Calculated properties

crystal; space group; system; theory; remark; result; measured
MoRu4Co3; Cmm2; -; r2SCAN; -; heat of formation 0.14 eV/atom; -
As2PTe3; P-3m1; -; LDA; -; density of states within about 0.4 eV of the Fermi energy 0.221 states/eV per atom; -
CaAs2O4; I4/mmm; -; PBEsol; -; atomic volume 12.8 A^3/atom; -
V6RuCo; Pm-3; under uniaxial strain of +1% in the [001] direction; r2SCAN; -; atomic volume 13.0 A^3/atom; -
Pr2Hf2O5S2; I4/mmm; -; MACE-MPA-0 (machine-learned potential); -; "elastic stiffness constant C44 38.50 GPa; Voigt-Reuss-Hill Poisson ratio ν_VRH 0.325; v_L (polycrystal) 5.454 km/s; polycrystalline transverse sound velocity 2.777 km/s; Debye characteristic temperature from elastic data 355.3 K"; -
In3Al2P5; R3m; -; LDA (VWN); -; computed smallest valence-to-conduction band gap at the same k-point 1.111 eV; In3Al2P5 (alloy, P63mc): band gap = 2.23 eV (nanostructure, 300 K, photoluminescence)
Sr2ScIn3O8; R-3m; on the lattice of Sr2In3GaO8; r2SCAN+rVV10; doubtful; orientationally averaged effective hole mass (harmonic average) 1.972 m_e; -
Al4N2AsSb; P-4m2; same cell size and shape as Ga4N2AsSb; r2SCAN; -; "⟨d_NN⟩ 2.147 Å; mean bond length between the Al site and its 2 nearest neighbours 2.017 Å"; -
monoclinic indium digermanate; -; +4.5% shear, axes [001] and [010]; PBEsol; -; "orientationally averaged effective hole mass (harmonic average) 1.177 m_e; strain energy per atom 5.117 meV per atom; shear stress σ_s 2.783 GPa"; -
Mn2Ir2Co2GaSi; P-4m2; (001) plane strained biaxially by +1.5%; HSE06; -; atomic volume 13.1 A^3/atom; -
FrKMnF5; Pmmm; +5.4% shear, axes [001] and [100]; r2SCAN; -; "largest atomic spin magnetic moment 3.408 μB; strain energy per atom 2.821 meV per atom; shear stress σ_s 0.856 GPa"; -
Ga6AlPSb6; Imm2; -; SevenNet-0 (machine-learned potential); -; atomic volume 28.5 A^3/atom; -
Rb2SeBr6; Fm-3m; same cell size and shape as Rb2SeCl6; PBEsol; -; incompressibility 36 GPa; -
Ti3TaTl2C2; P3m1; -; r2SCAN; -; atomic volume 15.4 A^3/atom; -
Mn3Se4; Fd-3m; -; optPBE-vdW; not the ground state; computed bandgap energy 0.00 eV; -
Ca2Zn4S5Te; P3; -; PBEsol; -; computed bandgap energy 1.84 eV; -